First-principles data

With PBE, we obtain for CaHfB₂O₆ in R3̄c, rhombohedral a calculated band gap Eg of 5.08 eV.
With r2SCAN+D4, we obtain for TeS₇Cl₂ in Cm, monoclinic a formation energy per atom of -0.17 eV atom⁻¹.
With PBE, we obtain for Li₂Si₂O₅ in Ccc2, orthorhombic a net magnetic moment μ of 0.00 μB per atom.
With r²SCAN, we obtain for Co3BeGa2 in P4/mmm a calculated band gap Eg of 0.00 eV.
With PBE, we obtain for MgY₂As₂ in P4/mbm, tetragonal a volume per atom of 22.7 Å³/atom.
With r²SCAN, we obtain for RhTi₃C₂ in P6₃/mmc, hexagonal a G of 96 GPa and an elastic modulus of 251 GPa.
With r²SCAN, we obtain for Be₃Co₈Ti₅ in Pm3̄m, cubic a ρ of 6.73 g cm⁻³, a decomposition energy (negative if stable) of 55 meV atom⁻¹, a cohesive energy per atom of 4.85 eV atom⁻¹ and a Fermi-level density of states of 0.35 per eV per atom.
With r2SCAN+rVV10, we obtain for CsN3 in P4/mmm a volume per atom of 22.0 Å³/atom.
With PBE, we obtain for Os₃Zr₂Si in P6₃/mmc, hexagonal (no spin) a ρ of 13.15 g cm⁻³, a cohesive energy per atom of 7.53 eV atom⁻¹ and a Fermi-level density of states of 1.09 per eV per atom.
With HSE06, we obtain for triclinic VFeO₄ a net magnetic moment μ of 0.00 μB per atom.
With r²SCAN, we obtain for Fe₃Sr₂O₆Te in I4/mmm, tetragonal a maximum local magnetic moment of 3.47 Bohr magnetons, a magnetization of 0.00 T and an energy of the lowest non-ferromagnetic order relative to the ferromagnetic state of -479 meV per magnetic atom.
With G0W0 with the Bethe-Salpeter equation (from r2SCAN), we obtain for ZnP₂O₆ in C2, monoclinic (remark: estimated for the indirect exciton, with the direct one at 7.69 eV) a calculated G0W0+BSE optical gap of 7.38 eV.
With r²SCAN, we obtain for Zn₂V₄O in P4/mmm, tetragonal (no spin) a ρ of 6.77 g cm⁻³, a cohesive energy per atom of 4.02 eV atom⁻¹ and a Fermi-level density of states of 0.96 per eV per atom.
With r2SCAN+U, we obtain for Co₃Ca₇O₁₀ in P1, triclinic a formation energy per atom of -2.62 eV atom⁻¹.
Calculations on CuBa₄O₅ in Cmcm, orthorhombic with r²SCAN yield a maximum local magnetic moment of 0.47 Bohr magnetons, a magnetization of 0.00 T and an energy of the lowest non-ferromagnetic order relative to the ferromagnetic state of -72 meV per magnetic atom.
With PBE, we obtain for MgSn in P4/mmm a ρ of 4.92 g cm⁻³, a cohesive energy per atom of 2.45 eV atom⁻¹ and a Fermi-level density of states of 0.43 per eV per atom.
Calculations on Nb₂N₃ in Pnma, orthorhombic with r²SCAN yield a volume per atom of 10.0 Å³/atom.
With r²SCAN, we obtain for Sn₂Ru₃Mg₁₂Ba₂ in R3̄m, rhombohedral a formation energy per atom of -0.12 eV atom⁻¹.
Calculations on SiAs in P2/m, monoclinic with HSE06 yield a calculated band gap Eg of 1.97 eV. Experimentally, SiAs (C2/m) has a band gap of 1.45 eV (powder, diffuse reflectance).
Calculations on NiSrSi in P4/nmm, tetragonal with r2SCAN+rVV10 yield a ρ of 4.18 g cm⁻³, a decomposition energy (negative if stable) of 40 meV atom⁻¹, a cohesive energy per atom of 4.40 eV atom⁻¹ and a Fermi-level density of states of 0.54 per eV per atom.
Calculations on K3Pt4Au2 in Imma with r²SCAN yield a calculated band gap Eg of 0.00 eV.
Calculations on CoBe in Pm-3m with PBE yield a maximum local magnetic moment of 0.40 Bohr magnetons, a magnetization of 0.25 T, a magnitude of the spin polarisation P at the Fermi energy of 59 % and an energy of the lowest non-ferromagnetic order relative to the ferromagnetic state of 9 meV per magnetic atom.
Calculations on NiMg₂Si in P6₃/mmc, hexagonal with r²SCAN yield a volume per atom of 16.1 Å³/atom.
With r²SCAN, we obtain for GdBaRbH₆ in Pmn2₁, orthorhombic a net magnetic moment μ of 0.00 μB per atom.